Computed values

ScZrZn2 (space group Fm-3m) was studied in DFT-LDA, where its formation energy per atom equals -0.28 eV per atom.
Within DFT (PBEsol), AgGaAl5 (space group No. 123) (remark: doubtful) is found to have a D(E) averaged from about 0.2 eV below to about 0.2 eV above EF of 0.383 states/eV per atom.
HfPt2S3Se3 (space group No. 156) was studied in vdW-DF, where its formation energy per atom equals -0.79 eV per atom.
MoVS4 (space group No. 187) was studied in r2SCAN+rVV10, where its formation energy per atom equals -1.10 eV per atom.
La6Cu3Ni (space group No. 38) was studied in r2SCAN meta-GGA, where its distance from Ni to its farthest first-shell neighbor equals 3.153 Å.
Within rMS-RPBEl, Ta4ZrNbC2N4 (space group Cm) (remark: doubtful: it includes the strain energy of another functional's geometry) is found to have a mixing energy relative to Ta2NbCN2 and Ta2ZrCN2 in the Pm structure of 1.992 meV per atom.
Within r2SCAN meta-GGA, PdCo3Si4 (space group No. 146) is found to have a D(E) averaged from about 0.2 eV below to about 0.2 eV above EF of 0.419 states/eV per atom, a GH of 94.07 GPa, a Hill Young's modulus EH of 247.6 GPa, an elastic stiffness c11 of 352.6 GPa, an elastic stiffness c12 of 154.9 GPa and an elastic stiffness c13 of 158.5 GPa.
Within HSE06 hybrid DFT, Al6PAs5 (space group No. 115) (at 3 gigapascals) is found to have a calculated direct band gap of 2.056 eV.
tetragonal LaVO4 (space group I41/amd) (at 1.5 GPa) was studied in r2SCAN meta-GGA, where its unit cell dimension a equals 7.427 Å, its lattice constant c equals 6.530 Å, its D_calc equals 4.681 g/cm³, its mean distance to the closest neighbouring atom equals 1.833 Å, its minimum distance from La to its nearest neighbors equals 2.456 Å and its distance from La to its farthest first-shell neighbor equals 2.548 Å. Experiment gives LaVO4 (I41/amd) at ambient pressure a = 7.458, c = 6.542 Å (X-ray diffraction).
Within DFT-LDA, Ag2CaSiSSe3 (space group Cm) is found to have a calculated direct band gap of 1.265 eV.
Within DFT (PBEsol), ErTlSe2 (space group No. 166) is found to have a D_calc of 8.040 g/cm³, a mean distance to the closest neighbouring atom of 2.934 Å, a unit cell dimension a of 4.129 Å, a lattice constant c of 22.23 Å and an average Er-site bond length (6 nearest neighbors) of 2.839 Å. Experimentally, it has a = 4.17, c = 23.2 Å (α-NaFeO2 type). Experimentally, ErTlSe2 (monoclinic) has a density of 7.56 g/cm³ (X-ray).
Zr2SiGeO8 (space group I-4m2) (+1% biaxial strain in the (110) plane) was studied in SevenNet-l3i5 (machine-learned potential), where its E_strain equals 2.066 meV per atom and its average in-plane stress (σxx + σyy)/2 (tensile > 0) equals 2.806 GPa.
W3Zn (space group No. 223) was studied in WC, where its formation energy per atom equals 0.18 eV per atom.
Within DFT (PBEsol), Ca4PtPd (space group No. 12) is found to have a bulk modulus K of 23 GPa.
ordered Si0.5Ge0.25Sn0.25 (space group No. 156) was studied in GFN1-xTB (tight binding), where its mean atomic volume equals 24.5 Å³ per atom.
D022 VNi3 (ε_[001] = +1.6%, uniaxial) was studied in LAK, where its D(E) averaged from about 0.2 eV below to about 0.2 eV above EF equals 0.617 states/eV per atom and its avg. Fermi velocity vF equals 2.961 10⁵ m/s.